crystal; symmetry; system; functional; result; measured
In2ZnZr; P4/mmm, #123; -; r²SCAN; cell volume per atom 20.0 Å³ per atom; -
BiPbTbTh; F-43m, #216; -; r2SCAN+rVV10; "volumetric mass density 11.38 g/cm3; ΔE vs. competing phases 300 meV per atom; N(EF) 1.05 per eV per atom"; -
CuPt-ordered AsGa2Sb; -; -; r²SCAN; theoretical band gap 0.00 eV; GaAs0.5Sb0.5 (alloy, F-43m): band gap = 0.81 eV
rubidium indium molybdate; R-3, #148; -; HSE06; theoretical band gap 5.45 eV; -
BaBeO4Si; Cm, #8; -; r²SCAN; theoretical band gap 5.21 eV; -
CaGaSi; P-6m2, #187; -; r2SCAN+rVV10; "volumetric mass density 3.58 g/cm3; E_coh 3.89 eV atom⁻¹; N(EF) 0.35 per eV per atom"; -
bismuth selenoiodide; Pnma, #62; -; an optimally tuned hybrid with spin-orbit coupling; theoretical band gap 1.67 eV; band gap = 1.29 eV (powder, diffuse reflectance)
cubic sodium selenoantimonate; -; -; G0W0 with spin-orbit coupling; theoretical band gap 2.48 eV; -
CuSi2P3; Imm2; -; PBEsol, Reuss's bound at 300 K; Reuss-averaged bulk modulus at room temperature (PBEsol) 102 GPa; -
cubic potassium borohydride; F-43m, #216; -; the Bethe-Salpeter equation (on r2SCAN's bands); "BSE-calculated electron–hole binding energy of the lowest-lying spin-singlet exciton 1.643 eV; energy separation from S1 to the first bright excitonic state 238 meV; total oscillator strength of the first bright excitonic transition 24.51 per nm³; polarization-maximized oscillator strength of the lowest bright excitonic transition 24.5 per nm³"; -
As2Nb3Se5; P4_2/mnm, #136; -; r²SCAN; theoretical minimum direct band gap 0.99 eV; -
C2InTi3; R3m, #160; -; PBEsol; enthalpy of formation -0.81 eV atom⁻¹; -
AgIPbS; P3m1, #156; -; r²SCAN; theoretical band gap 1.55 eV; -
delafossite AgO2Rh; R-3m, #166; temperature: 300; Boltzmann equation in r2SCAN; r2SCAN direction-averaged lattice thermal conductivity κL at room temperature 61.2 W/mK; -
Ga2N4Sr3; Pnna, #52; -; r²SCAN; static relative permittivity 21.9; -
RbNa2O(OH); I4mm; -; r²SCAN; magnetization M 0.00 μ_B/atom; -